DFT results

When orthorhombic potassium copper oxide K₂CuO₂ (Immm, orthorhombic) is calculated with r2SCAN meta-GGA, the volume per atom is 15.2 A^3/atom. We ran r2SCAN meta-GGA on Mn4O2I3Br (Amm2) and found that its volume per atom is 25.3 A^3/atom. When KCN (Imm2) is calculated with GGA-PBE, the volume per atom is 23.7 A^3/atom. When rhombohedral Cu₃NbTe₃S (R3m, rhombohedral) is calculated with r2SCAN+rVV10, the volume per atom is 24.4 A^3/atom. Experiment gives LaRh3B2 (P6/mmm) a volume of 13.63 Å³/atom (diffraction). When LaRh3B2 (P6/mmm) is calculated with GGA-PBEsol, the volume per atom is 13.3 A^3/atom. When orthorhombic GdCu₃ intermetallic (Cmcm, orthorhombic) is calculated with GGA-PBE, the volume per atom is 16.7 A^3/atom. When tetragonal manganese iridium hydride Mn₃IrH (P4̄m2, tetragonal) is calculated with r2SCAN meta-GGA, the volume per atom is 11.5 A^3/atom. When NaNi2AlO6 (P-31m) is calculated with r2SCAN+rVV10, the volume per atom is 11.3 A^3/atom. We ran r2SCAN meta-GGA on orthorhombic calcium tin nitride CaSnN₂ (Pna2₁, orthorhombic) and found that its volume per atom is 16.5 A^3/atom. When orthorhombic strontium chromium oxide Sr₃Cr₂O₅ (Immm, orthorhombic) is calculated with r2SCAN+U, the volume per atom is 14.4 A^3/atom. We ran r2SCAN meta-GGA on rhombohedral YFe₂Co intermetallic (R3̄m, rhombohedral) and found that its volume per atom is 15.5 A^3/atom. When orthorhombic RaAgO₂Br (Cmcm, orthorhombic) is calculated with r2SCAN+rVV10, the volume per atom is 23.9 A^3/atom. We ran GGA-PBE on tetragonal KMnSn intermetallic (P4/nmm, tetragonal) and found that its volume per atom is 30.6 A^3/atom. We ran r2SCAN meta-GGA on LiBaMg (Imma) and found that its volume per atom is 34.8 A^3/atom. We ran r2SCAN+rVV10 on Nb2VS4 (Cc) and found that its volume per atom is 17.3 A^3/atom. We ran r2SCAN+U+rVV10 on MoReCl7 (P21/c) and found that its volume per atom is 24.4 A^3/atom. We ran GGA-PBE on rhombohedral praseodymium cobalt boride Pr₂Co₉B₆ (R3̄m, rhombohedral) and found that its volume per atom is 11.4 A^3/atom. Experiment gives Pb3O2(SeO3) (Cmc21) a volume of 18.11 Å³/atom (diffraction). We ran r2SCAN+rVV10 on plumboselite (Pb₃O₂(SeO₃)) and found that its volume per atom is 19.2 A^3/atom. We ran GGA-PBE on cubic MgZrF₆ and found that its volume per atom is 16.4 A^3/atom. In experiments on AuTe2I (Pmma), the volume is 30.24 Å³/atom (diffraction). We ran GGA-PBE on orthorhombic AuTe₂I (Pmma, orthorhombic) and found that its volume per atom is 32.4 A^3/atom. When rhombohedral Cs₂CuSbBr₆ (R3m, rhombohedral) is calculated with HSEsol, the volume per atom is 35.4 A^3/atom. We ran GGA-PBE on orthorhombic Lu₃O₃BrCl₂ (Pmmn, orthorhombic) and found that its volume per atom is 21.1 A^3/atom. We ran r2SCAN meta-GGA on orthorhombic sodium zirconium chloride Na₂ZrCl₆ (Pnnm, orthorhombic) and found that its volume per atom is 26.2 A^3/atom. We ran r2SCAN meta-GGA on orthorhombic rubidium uranium fluoride RbUF₄ (Pbcm, orthorhombic) and found that its volume per atom is 17.7 A^3/atom.